| Formula | Symmetry | System | Functional | Remark | Result | experiment |
|---|---|---|---|---|---|---|
| TaSi5C6 | No. 156 | - | r2SCAN+rVV10 | - | density of states within about 0.4 eV of the Fermi level 0.156 states/eV per atom | - |
| Pb2SnI6 | No. 164 | +3% (0001) biaxial strain, out-of-plane dimension fixed | HSE06@PBE | - | theoretical band gap 2.54 eV | - |
| NiO | No. 166 | - | LDA+U | - | volume 8.3 Å³ per atom | NiO (Fm-3m): volume 9.12 Å³/atom (diffraction) |
| AgPd2AuIn2 | No. 156 | (11-20) in-plane biaxial strain of +0.8% | PBEsol | - | lattice constant a 4.583 Å; lattice constant c 5.715 Å; density 12.04 g/cm³; mean distance to the nearest neighbour 2.761 Å; shortest distance from Ag to its first shell of neighbours 2.745 Å; longest distance from Ag to its first shell of neighbours 3.402 Å | - |
| CuInTe2 | No. 122 | - | MACE-MPA-0 (machine-learned potential) | - | volume 31.3 Å³ per atom | volume 29.33 Å³/atom (diffraction) |
| TaNbN2 | No. 174 | (0001) in-plane biaxial strain of -0.8% | PET-OMat-S (machine-learned potential) | - | volume 11.5 Å³ per atom | - |
| Al2NP | No. 187 | - | optB88-vdW | - | volume 20.7 Å³ per atom | - |
| Co3NiSi8 | No. 65 | at p = 10 GPa | PBEsol | - | density of states within about 0.4 eV of the Fermi level 0.241 states/eV per atom | - |
| Ni2CuSn | F-43m | at 4.5 GPa | r2SCAN+rVV10 | - | volume 12.6 Å³ per atom | Ni2CuSn (Fm-3m) at ambient pressure: volume 13.05 Å³/atom (diffraction) |
| GeBiSbTe4 | - | isolated sheet, in-plane ε_xx = ε_yy = -2% | PET-OMAD-S (machine-learned potential) | - | lowest optical phonon at the zone centre (negative if imaginary) 30.53 cm⁻¹ | - |
| Ti4CdSnC2 | No. 187 | - | rSCAN | - | density of states within about 0.2 eV of the Fermi level 0.335 states/eV per atom | - |
| TaNbTe4 | No. 187 | (0001) in-plane biaxial strain of -2% | rev-vdW-DF2 | - | density of states within about 0.2 eV of the Fermi level 1.026 states/eV per atom; mean in-plane stress, positive in tension -2.744 GPa | - |
| Zn3CSe | No. 47 | - | LDA | - | lattice constant a 3.431 Å; lattice constant b 3.789 Å; lattice constant c 5.854 Å; density 6.266 g/cm³; mean distance to the nearest neighbour 2.119 Å | - |
| Ni4GeSi | No. 26 | -2.4% (100) biaxial strain, out-of-plane dimension fixed | PBEsol | - | density of states within about 0.4 eV of the Fermi level 0.417 states/eV per atom; energy relative to the unstrained cell 18.85 meV/atom; mean in-plane stress, positive in tension -12.12 GPa | - |
| Sr3ZrTi2O9 | Cmmm | -1.5% biaxial strain in the (001) plane | r²SCAN | - | energy relative to the unstrained cell 7.638 meV/atom; mean in-plane stress, positive in tension -6.314 GPa | - |
| WMo2VS8 | Imm2 | -2.4% biaxial strain in the (010) plane | rev-vdW-DF2 | - | volume 17.0 Å³ per atom | - |
| Mg7Ti | P-6m2 | +0.75% biaxial strain in the (0001) plane | PBE | - | volume 22.2 Å³ per atom | - |
| SrMgS2 | No. 166 | - | PET-OMAD-S+D3(BJ) (machine-learned potential) | - | formation energy -1.96 eV per atom | - |
| InGa2AlO6 | No. 146 | - | PBE+D4 | doubtful: it includes the strain energy of another functional's geometry | formation energy -2.10 eV per atom | - |
| TeMoO6 | P4/mbm | - | MACE-MPA-0 (machine-learned potential) | - | lowest optical phonon at the zone centre (negative if imaginary) -204.4 cm⁻¹ | - |
| NaIO2F2 | Cmcm | +1.2% biaxial strain in the (010) plane | PBEsol | - | energy relative to the unstrained cell 0.730 meV/atom; mean in-plane stress, positive in tension 1.026 GPa | - |
| AgRu3 | No. 221 | - | LDA | doubtful | lowest optical phonon at the zone centre (negative if imaginary) 103.7 cm⁻¹ | - |
| WMo3S4Se4 | No. 156 | [11-20] axis strained uniaxially by +3% | PET-MAD-S 1.6+D3(BJ) (machine-learned potential) | - | energy relative to the unstrained cell 9.458 meV/atom; uniaxial stress, positive in tension 5.250 GPa | - |
| Cu6Hg3As4S12 | No. 146 | [0001] axis strained uniaxially by -1.5% | PBEsol | - | theoretical band gap 0.38 eV | - |
| Ba5Nb2V2O15 | No. 164 | - | r²SCAN | - | largest spin moment on one atom 0.000 μB | - |
| layered perovskite Li2SrTa2O7 | No. 139 | - | LDA | - | lowest optical phonon at the zone centre (negative if imaginary) 71.40 cm⁻¹ | - |
| Fe5Pd3Pt2 | R-3m | - | LAK | - | net magnetic moment 1.81 μB per atom | - |
| MgZnGa4O8 | No. 216 | - | HSE06@PBE | - | theoretical band gap 4.62 eV | MgZnGa4O8 (alloy, Fd-3m): band gap 4.75 eV (optical absorption) |
| chalcopyrite AgGaSe2 | No. 122 | - | PBE | - | theoretical smallest direct gap 0.192 eV | band gap 1.83 eV (chalcopyrite, 300 K) |
| Ca2NH | No. 164 | [0001] axis strained uniaxially by -3% | PBE | - | mean electronic relative permittivity 5.615 | - |
| MgAu2P | No. 63 | - | AM05 | doubtful: it includes the strain energy of another functional's geometry | formation energy -0.18 eV per atom | - |
| ZrSi2O6 | No. 21 | at p = 2 GPa | PBEsol | - | lattice constant a 5.157 Å; lattice constant b 9.829 Å; lattice constant c 5.983 Å; density 2.666 g/cm³; mean distance to the nearest neighbour 1.653 Å; shortest distance from Zr to its first shell of neighbours 1.940 Å | - |